In the lab, unstrained TiSe2 (1T, normal state (1x1x1), P-3m1) shows a band gap of 0.07 eV (300 K, earlier equilibrium experiments). We ran rVV10 on 1T-titanium(IV) selenide (+1.2% strain applied along the [11̄00] axis) and found that its calculated bandgap energy is 0.00 eV. When In2Al4AsSb5 (space group P3m1) (on the lattice of Ga2Al4AsSb5) is calculated with optB88-vdW, the calculated bandgap energy is 0.00 eV. When 1T-VSe2 (space group P-3m1) (-0.8% biaxial strain in the (0001) plane) is calculated with DFT (LDA), the calculated bandgap energy is 0.00 eV. When ZnIn2SnN4 (space group I-4) is calculated with mBJ, the calculated bandgap energy is 0.80 eV.